Simulation summary

beta-quartz SiO2 was studied in PBE0@PBE, where its calculated smallest direct gap equals 8.398 eV. When SiO2 (P42/mnm) is measured, the optical gap is 8.75 eV (single crystal, 290 K, optical absorption threshold).
Within HSE06@PBE, rutile-type ZrO2 ((001) in-plane biaxial strain of -2.25%) is found to have a calculated smallest direct gap of 5.643 eV. As measured, unstrained ZrO2 (monoclinic, P21/c) has a smallest direct gap of 5.3 eV (electron energy loss spectroscopy).